{"compound": "Sb6SSe4Te4", "system": "2D form", "method": "PBEsol", "lattice constant a [Å]": 7.089, "lattice constant b [Å]": 12.28, "height between the outermost atoms [Å]": 7.053}
{"compound": "lonsdaleite silicon", "method": "PBEsol", "lattice constant a [Å]": 3.824, "lattice constant c [Å]": 6.319, "density [g/cm³]": 2.331, "mean distance to the nearest neighbour [Å]": 2.347, "shortest distance between two atoms other than H [Å]": 2.347, "measured": "a = 3.8, c = 6.28 Å (δ, hP4, metastable, decompressed from β-Si); Si (α): density 2.33 g/cm³ (298 K)"}
{"compound": "orthorhombic PZT 50/50", "space_group": "Pmm2, No. 25", "system": "F_O center (next to 2 Ti), 1 in every 24 substituted", "method": "PBEsol", "lattice constant a [Å]": 4.045, "lattice constant b [Å]": 7.949, "lattice constant c [Å]": 4.237, "mean distance from the doped site to its 2 nearest neighbours [Å]": 2.208, "change in volume per atom [%]": 0.269}
{"compound": "orthorhombic LiNaH4N2", "space_group": "Fdd2, No. 43", "method": "PBEsol", "lattice constant a [Å]": 7.353, "lattice constant b [Å]": 8.436, "lattice constant c [Å]": 9.331, "density [g/cm³]": 1.423, "mean distance to the nearest neighbour [Å]": 1.336, "shortest distance between two atoms [Å]": 1.032}
{"compound": "CuAu-ordered GaAlN2", "system": "Ge_N center, 1 in every 16 substituted", "method": "LDA", "lattice constant a [Å]": 3.170, "lattice constant c [Å]": 4.481, "mean distance from the doped site to its 4 nearest neighbours [Å]": 2.258, "change in volume per atom [%]": 5.319}
{"compound": "monoclinic In8TeSeS6", "space_group": "Cm, No. 8", "system": "Sn_In center (site 2 of 6), x_Sn = 6.25%", "method": "PBE", "lattice constant a [Å]": 9.536, "lattice constant b [Å]": 8.185, "lattice constant c [Å]": 12.00, "mean distance from the doped site to its 4 nearest neighbours [Å]": 2.828, "change in volume per atom [%]": -3.139}
{"compound": "monoclinic SiGe", "space_group": "Pm, No. 6", "system": "Al_Si center (site 4 of 4), 1 in every 16 substituted", "method": "PBE", "lattice constant a [Å]": 6.881, "lattice constant b [Å]": 3.981, "lattice constant c [Å]": 6.893, "mean distance from the doped site to its 4 nearest neighbours [Å]": 2.463, "change in volume per atom [%]": 0.794}
{"compound": "thortveitite-type indium disilicate", "method": "LDA", "lattice constant a [Å]": 6.573, "lattice constant b [Å]": 8.577, "lattice constant c [Å]": 4.701, "density [g/cm³]": 5.105, "mean distance to the nearest neighbour [Å]": 1.714, "β of the conventional cell [°]": 102.5, "measured": "a = 6.626, b = 8.604, c = 4.707 Å (single crystal, 300 K, single-crystal X-ray diffraction, on the paper's own axes), density 5112 kg/m³"}
{"compound": "marcasite iron(II) disulfide", "space_group": "Pnnm, No. 58", "system": "Cl_S center, 1 in every 16 substituted", "method": "LDA", "lattice constant a [Å]": 4.391, "lattice constant b [Å]": 5.328, "lattice constant c [Å]": 3.331, "mean distance from the doped site to its 4 nearest neighbours [Å]": 2.315, "change in volume per atom [%]": 1.483}
{"compound": "hexagonal MoTaC2", "space_group": "P-6m2, No. 187", "method": "PBEsol", "lattice constant a [Å]": 2.954, "lattice constant c [Å]": 5.679, "density [g/cm³]": 11.65, "mean distance to the nearest neighbour [Å]": 2.201, "shortest distance between two atoms [Å]": 2.182}
{"compound": "VMo2NbO8", "space_group": "Pmmm", "system": "Bi substituting for Mo (site 1 of 2), 25% Bi", "method": "PBEsol", "lattice constant a [Å]": 3.052, "lattice constant b [Å]": 6.735, "lattice constant c [Å]": 6.691, "mean distance from the doped site to its 6 nearest neighbours [Å]": 2.255}
{"compound": "trigonal Al5GaN6", "space_group": "P31m, No. 157", "system": "Si_N center (site 2 of 3), 1 in every 18 substituted", "method": "r2SCAN", "lattice constant a [Å]": 5.474, "lattice constant c [Å]": 5.122, "mean distance from the doped site to its 4 nearest neighbours [Å]": 2.249, "change in volume per atom [%]": 4.911}
{"compound": "rhombohedral cadmium metastannate", "method": "PBE", "lattice constant a [Å]": 5.556, "lattice constant c [Å]": 15.28, "density [g/cm³]": 6.810, "mean distance to the nearest neighbour [Å]": 2.119, "mean distance from Cd to its 6 nearest neighbours [Å]": 2.385, "measured": "a = 5.453, c = 14.96 Å (ilmenite, 298 K); CdSnO3 (perovskite type, Pnma): density 7.615 g/cm³ (X-ray cell volume)"}
{"compound": "trigonal AlGa2PSb2", "space_group": "P3m1, No. 156", "system": "Se_Sb center (next to 1 Al and 3 Ga), 1 in every 8 substituted", "method": "r2SCAN", "lattice constant a [Å]": 4.205, "lattice constant c [Å]": 10.19, "mean distance from the doped site to its 4 nearest neighbours [Å]": 2.595, "change in volume per atom [%]": -0.614}
{"compound": "orthorhombic Si2GeSn", "space_group": "Pmma, No. 51", "method": "LDA", "lattice constant a [Å]": 4.000, "lattice constant b [Å]": 4.050, "lattice constant c [Å]": 11.50}
{"compound": "monoclinic Pt5SSe5Te4", "space_group": "Cm, No. 8", "method": "PBE+D3(BJ)", "lattice constant a [Å]": 33.45, "lattice constant b [Å]": 3.873, "lattice constant c [Å]": 4.938, "β of the conventional cell [°]": 90.19}
{"compound": "SnGe2O6", "space_group": "C2/c", "system": "V substituting for Sn, 1 in 4", "method": "r2SCAN", "lattice constant a [Å]": 9.984, "lattice constant b [Å]": 9.001, "lattice constant c [Å]": 5.595, "mean distance from the doped site to its 6 nearest neighbours [Å]": 1.960, "change in volume per atom [%]": -1.054}
{"compound": "hexagonal MoWSe4", "space_group": "P-6m2, No. 187", "system": "Sb_Se center (next to 3 W), 1 in every 16 substituted", "method": "PBE+D3(BJ)", "lattice constant a [Å]": 3.281, "lattice constant c [Å]": 12.80, "mean distance from the doped site to its 3 nearest neighbours [Å]": 2.760, "change in volume per atom [%]": 0.652}
{"compound": "V2S2SeTe", "space_group": "P3m1", "system": "Sc substituting for V (next to 3 Se and 3 Te), 25% Sc", "method": "PBE+D3(BJ)", "lattice constant a [Å]": 3.300, "lattice constant c [Å]": 12.54, "mean distance from the doped site to its 6 nearest neighbours [Å]": 2.774, "change in volume per atom [%]": 5.935}
{"compound": "rhombohedral AlGaO3", "space_group": "R3c, No. 161", "method": "LDA", "lattice constant a [Å]": 4.851, "lattice constant c [Å]": 13.09}
{"compound": "rhombohedral AlVO3", "space_group": "R-3, No. 148", "method": "PBEsol", "lattice constant a [Å]": 4.841, "lattice constant c [Å]": 13.63, "density [g/cm³]": 4.536, "mean distance to the nearest neighbour [Å]": 1.881, "mean distance from Al to its 6 nearest neighbours [Å]": 1.916}
{"compound": "beta-cobalt", "system": "Mn_Co center, x_Mn = 6.25%", "method": "PBEsol", "lattice constant a [Å]": 3.481, "mean distance from the doped site to its 12 nearest neighbours [Å]": 2.487, "change in volume per atom [%]": 0.872}
{"compound": "orthorhombic Ti4Si3Ge", "space_group": "Cmmm, No. 65", "system": "Sc_Ti center (site 1 of 2), x_Sc = 25%", "method": "LDA", "lattice constant a [Å]": 7.537, "lattice constant b [Å]": 8.305, "lattice constant c [Å]": 3.758, "mean distance from the doped site to its 12 nearest neighbours [Å]": 2.804, "change in volume per atom [%]": 4.133}
{"compound": "trigonal ZnMgTe2", "space_group": "P3m1, No. 156", "system": "In_Zn center, -0.8% equibiaxial strain parallel to (0001), In doping level 11.1%", "method": "PBEsol", "lattice constant a [Å]": 4.365, "lattice constant c [Å]": 7.414, "mean distance from the doped site to its 4 nearest neighbours [Å]": 2.896, "change in volume per atom [%]": 0.984}